With r²SCAN, we obtain for delafossite CuAlO₂ [R3̄m, No. 166] (+1.6% [112̄0] uniaxial strain) a static dielectric constant ε0 of 9.1. Experimentally, unstrained CuAlO2 (R-3m) has a static permittivity of 5.5 (single crystal, along c, polarized infrared reflectance).

With M05-2X, we obtain for CuAgGa2Se4 [I-4] a theoretical VBM–CBM gap of 4.06 eV.

Calculations on rhombohedral KNbO₃ (sheared by +4.5% between the [112̄0] and [11̄00] axes) with r²SCAN yield a mean distance to the closest neighbouring atom of 2.054 Å, a shortest bond length from O to its first coordination sphere of 1.867 Å and a longest O–neighbour distance in the first coordination sphere of 2.213 Å.

With HISS, we obtain for the Co-Ni-Cu-Al compound CoNiCuAl₂ [P3m1, No. 156] a DOS near EF (about ±0.2 eV) of 0.342 states/eV per atom, a polycrystalline shear modulus in the Voigt-Reuss-Hill approximation of 54.28 GPa, an E_Hill of 145.2 GPa, a second-order elastic constant C11 of 234.8 GPa, a second-order elastic constant C12 of 122.8 GPa and a second-order elastic constant C13 of 86.26 GPa.

With PET-OMAD-S+D3(BJ) (machine-learned potential), we obtain for BaSeWO₆ [P3, No. 143] a softest optical mode frequency at q = 0 (negative if unstable) of 72.26 cm^-1.

Calculations on WP2 [C2/m] (+3.6% shear strain between [100] and [010]) with HSE yield a DOS near EF (about ±0.2 eV) of 0.184 states/eV per atom.

With LDA, we obtain for the Mn-Ni-Pt compound Mn₂NiPt₉ [P3̄m1, No. 164] a DOS near EF (about ±0.4 eV) of 1.172 states/eV per atom, a spin polarization near the Fermi level of 8.03 % and a maximum spin magnetic moment on a single atom of 3.492 Bohr magnetons.

Calculations on MgZn3Se4 [P3m1] with r²SCAN yield a formation enthalpy of -0.99 eV atom⁻¹.

Calculations on the Cr-Fe-Al compound Cr₂FeAl [Pmmm, No. 47] (biaxially strained by -2.4% in the (001) plane) with PBEsol+DMFT yield a largest long-lived d-shell local moment in the paramagnetic state of 0.405 Bohr magnetons, an instantaneous d-shell moment (maximum over sites) of 1.994 Bohr magnetons and a quasi-particle mass in units of the bare band mass of 1.451.

Calculations on the mercury gallium selenide HgGa₂Se₄ [P4̄2m, No. 111] with HSE yield a volume per atom of 26.3 Å³/atom.

Calculations on the magnesium beryllium selenide MgBeSe₂ [I4̄2d, No. 122] with GGA-PBEsol yield an orientationally averaged effective hole mass (harmonic average) of 0.471 m₀, a polycrystalline shear modulus in the Voigt-Reuss-Hill approximation of 26.92 GPa, an E_Hill of 70.46 GPa, a second-order elastic constant C11 of 93.57 GPa, a second-order elastic constant C12 of 47.98 GPa and a second-order elastic constant C13 of 50.58 GPa.

With r²SCAN, we obtain for In3Sn [I4/mmm] a lattice parameter a of 4.719 Å, a c-axis lattice parameter of 9.539 Å, a mass per unit volume of 7.241 g cm⁻³ and a mean distance to the closest neighbouring atom of 3.337 Å.

With BLYP, we obtain for the lanthanum yttrium gallium silicide LaYGa₂Si₂ [P3̄m1, No. 164] (in the unit cell of LaYGa₂Al₂) a DOS near EF (about ±0.2 eV) of 0.358 states/eV per atom.

Calculations on CoMoF6 [R-3] with PET-OMat-S (machine-learned potential) (remark: not the ground state) yield a softest optical mode frequency at q = 0 (negative if unstable) of 96.17 cm^-1.

Calculations on the rubidium vanadium chloride RbVCl₃ [P6₃/mmc, No. 194] with PBE0 (remark: not the ground state) yield a maximum spin magnetic moment on a single atom of 2.638 Bohr magnetons. Measurements on RbVCl3 (P63/mmc) find an ordered moment of 2.3 μB (for V, extrapolated to 0 K).

With MACE-MPA-0 (machine-learned potential), we obtain for CsB₃S₅ [P1, No. 1] a B0 of 23 GPa.

Calculations on the calcium copper oxide Ca₃Cu₂O₅ [Immm, No. 71] with GGA-PBEsol yield a DOS near EF (about ±0.4 eV) of 0.191 states/eV per atom, a polycrystalline shear modulus in the Voigt-Reuss-Hill approximation of 68.95 GPa, an E_Hill of 175.2 GPa, a Voigt-Reuss-Hill Poisson ratio ν_VRH of 0.270, a longitudinal sound speed in the polycrystalline material of 6.928 km/s and a polycrystalline shear wave velocity of 3.888 km/s.

With GGA-PBEsol, we obtain for the Ba-Pd-Ga compound BaPdGa [P4/nmm, No. 129] a lattice parameter a of 4.573 Å, a c-axis lattice parameter of 7.714 Å, a mass per unit volume of 6.454 g cm⁻³ and a mean distance to the closest neighbouring atom of 2.805 Å.

With MGGAC, we obtain for Hf2CN4 [P-3m1] (+2% uniaxial strain along [0001]) a theoretical VBM–CBM gap of 2.99 eV.

Calculations on NaAgIn₂Se₃Te [P1, No. 1] with GGA-PBEsol yield a polycrystalline shear wave velocity of 1.387 km/s and a θD from elastic constants of 149.6 K.

Calculations on InGa3AlP5 [Cm] with GGA-PBEsol yield a Vickers hardness (empirical model) of 6.975 GPa, a longitudinal sound speed in the polycrystalline material of 5.991 km/s, a polycrystalline shear wave velocity of 3.411 km/s and a θD from elastic constants of 408.1 K.

With r²SCAN, we obtain for Nb3Au2 [I4/mmm] (-2.4% biaxial strain in the (001) plane) a theoretical VBM–CBM gap of 0.00 eV.

With vdW-DF2, we obtain for KHI₂ [R3̄m, No. 166] (remark: doubtful: it relaxed to a cell whose proportions differ from the given one's by over 8%) a volume per atom of 44.5 Å³/atom.

With r²SCAN, we obtain for SiS₂ [Pna2₁, No. 33] a volume per atom of 22.2 Å³/atom. Measurements on SiS2 (I-42d) find a volume of 21.34 Å³/atom (diffraction).

Calculations on RbGeP [R3m, No. 160] with PET-OMat-S (machine-learned potential) yield a B0 of 31 GPa.

With PET-OMAD-S (machine-learned potential), we obtain for the scandium yttrium nitride Sc₂YN₃ [Pmmn, No. 59] a formation enthalpy of -1.98 eV atom⁻¹.

Calculations on Hf3TaPd2 [P4mm] with GGA-PBEsol yield a ρ0λ within the basal plane of 15.55 10⁻¹⁶ Ω m², a Voigt-Reuss-Hill Poisson ratio ν_VRH of 0.355, a longitudinal sound speed in the polycrystalline material of 4.004 km/s, a polycrystalline shear wave velocity of 1.898 km/s and a θD from elastic constants of 240.7 K.

With HSE, we obtain for the Nb-Pd-Pt compound NbPdPt [Imm2, No. 44] (in the unit cell of NbCoPd) (remark: doubtful: differences from other cells or methods may come from unequal k-meshes, smearings or other settings) a softest optical mode frequency at q = 0 (negative if unstable) of 178.8 cm^-1.

Calculations on the niobium manganese telluride NbMnTe₄ [P2/m, No. 10] with r²SCAN+rVV10 yield an average distance from the Nb site to its 6 nearest neighbors of 2.799 Å.

Calculations on MgZn2O3 [P3m1] (at 15 GPa) with SCAN+rVV10 yield a theoretical VBM–CBM gap of 1.86 eV. Experimentally, MgZn2O3 (alloy, P63mc) has a band gap of 3.99 eV (film, optical transmission).

Calculations on Ag2HgGeSSe3 [Cm] (+1% biaxial strain in the (001) plane, other dimensions held) with GGA-PBEsol yield a strain energy of 1.784 meV per atom and an average in-plane stress (tensile positive) of 1.116 GPa.

With r²SCAN+D4, we obtain for CdBeSSe [P4̄m2, No. 115] a theoretical VBM–CBM gap of 2.22 eV.